Calculated properties

As [P6_3/mmc] by DFT-LDA => V/N 19.6 A^3/atom [lab value: As (R-3m): volume = 21.30 Å³/atom (4 K, diffraction)]
IrPt [R-3m] by LAK => V/N 15.3 A^3/atom
Al3B3In2N8 [Pm] by GGA-PBE => V/N 10.0 A^3/atom
HfI8Zr [P2] by PET-MAD-S 1.6+D3(BJ) (machine-learned potential) => V/N 40.1 A^3/atom
BiNaO6Sn2 [P4mm] by r2SCAN meta-GGA => V/N 13.5 A^3/atom
LuAlO3 [Cm] by GGA-PBE => V/N 12.0 A^3/atom
zinc-blende GaP by r²SCAN+D4 => V/N 20.0 A^3/atom [lab value: volume = 20.24 Å³/atom (diffraction)]
NiPdPt2Si4 [Pm], pressurized to 12 GPa by GGA-PBE => V/N 13.7 A^3/atom
AlCu3In2O6 [C2/m], uniaxial strain ∥ [001]: +4.5% by PBEsol+D3 => V/N 12.3 A^3/atom
Cd2SSe [P-6m2] by PBEsol+D3(BJ) => V/N 20.8 A^3/atom
brannerite-type ZnV2O6 [C2/m], -3.6% uniaxial strain along [010] by PET-OMAD-S (machine-learned potential) => V/N 11.4 A^3/atom [lab value: unstrained ZnV2O6 (C2): volume = 11.07 Å³/atom (diffraction)]
Mn3O6Te [R-3] by PET-OMat-S (machine-learned potential) (remark: not the ground state) => V/N 12.7 A^3/atom [lab value: volume = 12.11 Å³/atom (293 K, diffraction)]
GaIn3Sb4 [P-43m] by revPBE+D3 => V/N 34.4 A^3/atom
AgSn2 [Fm-3m] by MS2 => V/N 24.6 A^3/atom
NiPrSn3 [Cmcm] by GGA-PBE => V/N 24.5 A^3/atom
Cl4CuNa3 [P-43m] by PW91 => V/N 26.7 A^3/atom
BCNbV [R3m], uniaxial strain ∥ [0001]: +3% by GGA-PBE => V/N 10.8 A^3/atom
HfN7Ti4V2 [R3m] by GGA-PBEsol => V/N 9.4 A^3/atom
Ge3Pd5Pt [Amm2], biaxially strained by +3% in the (001) plane by GGA-PBEsol => V/N 15.1 A^3/atom
Ba2TiSnO6 [P4/mmm], +3% uniaxial strain along [100] by GGA-PBEsol => V/N 13.6 A^3/atom
B2 NiAl [Pm-3m], +1% uniaxial strain along [110] by GGA-PBE => V/N 12.2 A^3/atom [lab value: unstrained NiAl (Pm-3m): volume = 11.96 Å³/atom (diffraction)]
CaH4Mg [P2_1/m], biaxially strained by -0.75% in the (010) plane by DFT-LDA (remark: doubtful: it relaxed to a cell whose proportions differ from the given one's by over 8%) => V/N 9.8 A^3/atom
BiFe2LaO6 [R3], biaxially strained by -3% in the (11-20) plane by PET-OMat-S+D3(BJ) (machine-learned potential) => V/N 11.9 A^3/atom
PdHg2Zn [Pmm2] by PET-OMat-S (machine-learned potential) => V/N 18.9 A^3/atom